Simulation summary

DFT-PBE run on Sn3GeTe4 (R3m) (remark: doubtful: it includes the strain energy of another functional's geometry) finished: formation energy referenced to the R3m phases of GeTe and SnTe = 11.87 meV/atom
DFT-PBEsol run on MgCdGe2O6 (R3) finished: hole effective mass mh* harmonically averaged over directions = 2.132 m0
PET-OMAD-S (machine-learned potential) run on WMoGe2Si2 (P4mm) finished: elastic stiffness coefficient c44 = 146.8 GPa, polycrystalline Poisson's ratio ν (Hill average) = 0.195, longitudinal sound velocity vl (polycrystalline) = 6.415 km s⁻¹, vt (polycrystal) = 3.947 km s⁻¹, θD from the mean sound velocity = 536.9 K
DFT-PBE run on rhenium (Re) (P63/mmc), (0001) facet, 15.7 Å thick film finished: computed band gap = 0.00 eV [measured: bulk Re (phase not stated): band gap = 0 eV (a metal, no gap)]
PET-MAD-S 1.6 (machine-learned potential) run on NiPtAs4 (P21/c), Ge substituting for As (next to 1 As, 2 Ni and 1 Pt), 1 in 16 finished: substitution energy = 0.41 eV
PET-OMat-S (machine-learned potential) run on Li4Zn4AsP3 (P-43m) finished: volume per atom = 16.3 Å3/atom
DFT-r2SCAN run on Cd2HgSeTe2 (P3m1), (11-20) surface, 4.5 Å film finished: electron affinity χ = 3.49 eV
DFT (LDA) run on TiCu (P4/mmm) finished: volume per atom = 13.1 Å3/atom [measured: volume = 14.08 Å³/atom (diffraction)]
DFT-PBEsol run on HfSn3O8 (C2/m) finished: lattice parameter a = 9.569 angstrom, b-axis length = 6.431 angstrom, c = 4.784 angstrom
rev-vdW-DF2 run on InGa2Se3 (Cm), isolated sheet, 1 monolayer (remark: doubtful) finished: electron affinity χ = 4.41 eV
RPBE+D3 run on zinc-blende InSb (F-43m) (remark: doubtful) finished: maximum zone-centre vibrational frequency of the computational cell = 163.8 cm^-1
PET-OMAD-S+D3(BJ) (machine-learned potential) run on AlIn3As2Sb2 (Fmm2) finished: volume per atom = 28.9 Å3/atom
MACE-MPA-0 (machine-learned potential) run on ErRuNiSi2(1 0 0) slab (I-4m2), 4.0 Å thick film finished: E_surf = 1.75 J m⁻²
DFT-PBE run on ScLiSn (F-43m), neutral Sc vacancy (V_Sc), 24 atoms per supercell finished: average outward relaxation of the first-neighbor shell around the defect = -0.862 angstrom, max. displacement of host atoms = 0.862 angstrom
SevenNet-0+D3(BJ) (machine-learned potential) run on ferroelectric lithium tantalate, neutral Li vacancy (V_Li), relative to the pure elements, supercell of 40 atoms finished: E_form = 4.65 eV
rev-vdW-DF2 run on α-germanium selenide, isolated sheet, 3L (remark: doubtful) finished: electron effective mass m* = 2.14 m0
PW91 run on Sr2CaF6 (P-3m1), neutral H interstitial defect (H_i), relative to the pure elements, supercell of 36 atoms (remark: doubtful: it includes the strain energy of another functional's geometry) finished: E_form = 2.38 eV
r²SCAN+rVV10 run on Bi2Sb2SeTe5, neutral Te vacancy (V_Te) (next to 2 Bi and 1 Sb) in a sheet, relative to the pure elements, supercell of 20 atoms (remark: doubtful: it includes the strain energy of another functional's geometry) finished: E_form = 1.41 eV
DFT-PBE run on CdPdO2(1 1 0) slab (Pmna), 5.3 Å thick film finished: average nearest-neighbor distance ⟨dNN⟩ = 2.035 angstrom, slab thickness between the outermost nuclei = 3.649 angstrom, shortest interatomic contact = 1.985 angstrom
HSE06@PBE run on BaZrO3 (Cmmm), neutral Ba-on-Zr antisite, under +0.8% of biaxial strain in the (110) plane, 30-atom cell finished: computed largest gap near EF = 5.175 eV, computed HOMO-LUMO gap = 5.175 eV [measured: undoped BaZrO3 (perovskite, Pm-3m): band gap = 5.0 eV (powder, optical spectroscopy)]
DFT-PBE run on BaScGeSi, (010) film, about 8 Å thick (on the ordered crystal's own axes), with Sn for the outermost Ge finished: DOS within ~0.2 eV of EF = 0.782 states/eV per atom
WC run on LuF3 (P-3m1), (11-20) surface, 5.8 Å film finished: electron affinity χ = 1.30 eV
DFT (LDA) run on silicon carbide (SiC) (I-4m2), C-site B (B_C), +1% biaxial strain in the (001) plane, 1/16 doping (remark: doubtful) finished: total spin magnetic moment of the cell = 0.003 μB, maximum atom-resolved spin moment = 0.001 μB
PBE+D3(BJ) run on InGaAl2N4 (P-42m), neutral In antisite on the Al site (In_Al), relative to the pure elements, supercell of 32 atoms finished: E_form = 3.15 eV